Computed values

crystal  space group  system  method  remark  result  measured
Al8Nb4C17  P-3  nonmagnetic calculation  r2SCAN+rVV10  -  density 3.98 g/cm³; cohesive energy 6.66 eV/atom; states at Fermi level 0.143 per eV per atom  -
IrCa3O5  Amm2  -  r2SCAN meta-GGA  -  volume 12.8 Å³/atom  -
potassium trichlorocuprate(II) (KCuCl3)  Pnma  -  r2SCAN+U  -  density 2.88 g/cm³; energy above competing phases 18 meV/atom  KCuCl3 (monoclinic, P21/c): density 2.86 g/cm³
Pd3BaSi5  R3m  -  r2SCAN meta-GGA  -  density 5.72 g/cm³; energy above competing phases 21 meV/atom; cohesive energy 4.71 eV/atom; states at Fermi level 0.31 per eV per atom  -
alpha-manganese(II) sulfate  -  -  r2SCAN+U  -  largest atomic moment 4.24 μB; magnetisation 0.00 T; lead of parallel spins over the best other order -5 meV per magnetic atom  ordered moment 4.8 μB (for Mn, at 4.2 K, by neutron diffraction, on a polycrystal)
SnZr2Se5  Cm  -  r2SCAN+rVV10  -  volume 27.3 Å³/atom  -
Ti4Ba3O9  C2  -  r2SCAN+U  -  largest atomic moment 0.65 μB; magnetisation 0.00 T; lead of parallel spins over the best other order -2 meV per magnetic atom  -
Co9NbTa2  P-3m1  -  r2SCAN meta-GGA  -  formation energy -0.05 eV/atom  -
(112) LiAlSe2O8 surface  C2  -  r2SCAN meta-GGA  perhaps lowered by a distortion  surface energy 0.56 J/m2  -
Ge2Si3Se5  P-1  -  r2SCAN+rVV10  -  volume 25.5 Å³/atom  -
vanadium monoxide (VO)  Pmmn  -  r2SCAN+U  -  formation energy -2.12 eV/atom  VO (Fm-3m): formation enthalpy -100 kcal/mol, or -2.17 eV/atom (298 K)
Ta2ZnMgLiN5  Cc  -  r2SCAN meta-GGA  -  volume 12.9 Å³/atom  -
ZrAu4O4  P1  -  r2SCAN meta-GGA  -  volume 14.4 Å³/atom  -
MnLaB  P4/nmm  -  r2SCAN+rVV10  -  density 5.87 g/cm³; energy above competing phases 89 meV/atom; cohesive energy 4.89 eV/atom; states at Fermi level 0.65 per eV per atom  -
Mn2TiO4  Imma  -  r2SCAN+U  -  formation energy -2.57 eV/atom  Mn2TiO4 (phase not stated): formation enthalpy -1750 kJ/mol (298 K)
NFO (NiFe2O4)  Imma  -  r2SCAN+U  -  gain of a spin spiral over the lowest collinear order 4.9 meV per magnetic atom; twist of the spin spiral 170 ° per nm; period of the spin spiral 21 Å  -
InMgSiN3  P21  -  r2SCAN meta-GGA  -  density 4.76 g/cm³; energy above competing phases 57 meV/atom; cohesive energy 4.75 eV/atom  -
LaScB6H24  R32  -  r2SCANh  -  formation energy -0.31 eV/atom  -
(10-10) AlGaMn6Nb2Hf2 surface  P-3m1  -  r2SCAN meta-GGA  -  work function 4.07 eV  -
monazite-type calcium selenate  -  -  DD-r2SCANH with spin-orbit coupling  -  excess of the least direct gap over the band gap by DD-r2SCANH 0.00 eV  -
PdFe4  I4/mmm  -  r2SCAN meta-GGA  the magnetic order is undecided  net magnetic moment 0.00 μB/atom  -
Fe2GeO5  Pmc21  -  HSE06 hybrid DFT  -  computed band gap 4.08 eV  -
SrBi2NiSe5  Cmcm  -  r2SCAN meta-GGA  -  largest atomic moment 1.39 μB; magnetisation 0.00 T; lead of parallel spins over the best other order -17 meV per magnetic atom  -
WSnRaO6  Pnma  -  r2SCAN meta-GGA  -  density 8.12 g/cm³; energy above competing phases 104 meV/atom; cohesive energy 5.71 eV/atom  -
Cr2MgC  P63/mmc  -  r2SCAN meta-GGA  -  volume 13.4 Å³/atom  -
Zn5Ir2Mg  P4/mmm  -  a learned potential, quasi-harmonic to first order, on a structure that the potential relaxed and DFT didn't  -  thermal expansion along c at 300 K by a learned potential 16.3 10⁻⁶/K  -
Ga2Ge  P2/c  -  r2SCAN meta-GGA  -  net magnetic moment 0.00 μB/atom  -
Bi2RuO5  P1  -  r2SCAN+rVV10  -  magnetisation 0.00 T  -
MoIn2O5  Cmcm  -  r2SCAN+U  -  net magnetic moment 0.00 μB/atom  -
Cs4Mn3AsF15  Pmmn  -  r2SCAN+U  -  net magnetic moment 0.00 μB/atom  -
V3CsSe3  P21/m  -  r2SCAN+D4  -  shear modulus 14 GPa; Young's modulus 36 GPa  -
WZnTmNaO6  P21  -  r2SCANh  4f levels left out  computed band gap 4.59 eV  -